First-principles data

r2SCAN+U gives Fe$_{8}$MnZn$_{3}$O$_{16}$ (No. 115) a formation enthalpy of -1.74 eV/atom.
derived from AMSET without the carriers' screening of phonons (r2SCAN's bands fitted to HSE06's, with spin-orbit coupling), and from the phonons' Boltzmann equation (r2SCAN+rVV10) gives PtNa$_{2}$C$_{2}$ (No. 164) a peak p-type ZT at 900 K with the lattice thermal conductivity scaled from 300 K of 0.951.
Measurements on ThNi5 (P6/mmm) find a volume of 14.02 Å³/atom (diffraction). r²SCAN predicts that ThNi5 (P6/mmm) has an average volume per atom of 13.7 Å3/atom.
r2SCAN+rVV10 predicts that ordered ZnSnSb$_{1.5}$As$_{0.5}$ (No. 5) has an a-axis lattice thermal conductivity at 300 K (r2SCAN, phonon BTE) of 11.04 W m⁻¹ K⁻¹, a component of the lattice thermal conductivity tensor along b at 300 K (DFT-r2SCAN, BTE) of 10.93 W m⁻¹ K⁻¹, a c-axis lattice thermal conductivity at 300 K from the Boltzmann transport equation with r2SCAN of 10.91 W m⁻¹ K⁻¹, a κ-weighted median phonon MFP (r2SCAN, BTE, 300 K) of 200.6 nm, an isotopically pure average lattice thermal conductivity at 300 K (r2SCAN, BTE) of 11.15 W m⁻¹ K⁻¹ and a four-phonon (4ph) share of scattering among the phonons responsible for heat transport at 300 K from the Peierls–Boltzmann equation in r2SCAN of 11.9 %.
r2SCAN+U gives CrPb$_{3}$O$_{6}$ (No. 36) a formation enthalpy of -1.55 eV/atom.
Experiment gives GdVO3 (Pnma) a density of 7.41 g/cm³ (perovskite, from unit-cell volume). r2SCAN+U predicts that GdVO3 (Pnma) has a crystal density of 7.38 g/cm^3 and an energy above the lowest-energy combination of other phases of -71 meV/atom.
time-dependent r2SCAN gives diamond cubic Si (Fd-3m) a main peak position of the TDDFT energy-loss function of 16.9 eV.
As measured, Nb3Ge (Pm-3n) has a volume of 17.25 Å³/atom (diffraction). r²SCAN gives A15 Nb3Ge (Pm-3n) an average volume per atom of 17.0 Å3/atom.
r²SCAN predicts that Ca3PtIn3Ge2 (P-62m) has a bulk modulus of 67 GPa.
r²SCAN predicts that GeNb$_{5}$Se$_{8}$ (No. 12) has a shear elastic modulus of 29 GPa and a Young's modulus of elasticity of 76 GPa.
r²SCAN gives the Zn$_{3}$Fe$_{13}$ (100) surface (No. 38) a surface energy per unit area of 2.02 J m-2.
In experiments on Mn0.25TaS2 (alloy), the ordered moment is 4.2 μB (for Mn, 4.2 K). r2SCAN+rVV10 predicts that Ta$_{4}$MnS$_{8}$ (No. 194) has a site magnetic moment (max.) of 4.04 μ_B, a saturation magnetisation μ_0M_s of 0.19 T, an absolute spin polarisation at the Fermi level of 20 % and a min(E$_{non}$-FM) − E$_{FM}$ of 11 meV per magnetic atom.
r2SCAN+U predicts that NiAsO3 (P-31m) has an average volume per atom of 12.6 Å3/atom.
r2SCAN+rVV10 gives InGeS (No. 166) a total magnetic moment per atom of 0.00 Bohr magnetons per atom.
HSE gives In$_{2}$CdGeP$_{4}$ (No. 121) a calculated minimum direct energy gap of 1.58 eV and a calculated E$_{g}$^SOC of 1.56 eV.
Measurements on La2W3O12 (C2/c) find a formation enthalpy of -4540 kJ/mol. r²SCAN gives La$_{2}$W$_{3}$O$_{12}$ (lanthanum(III) tungstate) (No. 15) a formation enthalpy of -2.87 eV/atom.
r2SCAN+rVV10 predicts that Sr3ErRhO6 (R-3c) (remark: 4f moments left out) has a total magnetic moment per atom of 0.00 Bohr magnetons per atom.
r2SCAN+rVV10 predicts that Tm5Pt2 (C2/c) has an average volume per atom of 25.0 Å3/atom.
r²SCAN predicts that HfRhGe (Pnma) has an average volume per atom of 16.3 Å3/atom.
Boltzmann equation in r2SCAN gives Cu$_{3}$PS$_{4}$ (copper thiophosphate) (No. 31) a fractional contribution of intermode tunnelling to κ$_{ph}$ at T = 300 K from the phonon Boltzmann equation in r2SCAN of 3.44 %, a κ$_{L}$,max/κ$_{L}$,min at 300 K (r2SCAN, BTE) of 1.38, a lattice thermal conductivity along the least conductive direction at 300 K (r2SCAN) of 4.14 W m⁻¹ K⁻¹, a ⟨Γ/ω⟩ (phonon BTE, r2SCAN, 300 K) of 3.09 % and a directionally averaged lattice thermal conductivity κ$_{L}$ at 300 K from the r2SCAN phonon BTE of 4.76 W m⁻¹ K⁻¹.
a model fitted to full electron-phonon transport (PBEsol, on bands fitted to HSE06's) predicts that orthorhombic indium monosulfide has a highest direction-averaged hole power factor (PF), modeled by a fit to full matrix elements of 8.9 μW/(cm K²).
r2SCAN+D4 predicts that the (110) surface of LaS5 (Cmcm) (remark: perhaps lowered by a distortion) has a surface energy per unit area of 0.07 J m-2.
G0W0@r2SCAN predicts that Ta$_{5}$Sr$_{2}$O$_{9}$ (No. 123) has a G0W0 band narrowing at the Fermi level (r2SCAN starting point) of 0.00 %, an occupied quasiparticle bandwidth from one-shot GW on r2SCAN of 10.47 eV and a G_0W_0(r²SCAN) QP spectral weight Z at the Fermi energy of 0.669.
r2SCAN+U+rVV10 predicts that Mn$_{3}$K$_{2}$Br$_{8}$ (No. 166) has a crystal density of 3.62 g/cm^3 and an energy above the lowest-energy combination of other phases of 35 meV/atom.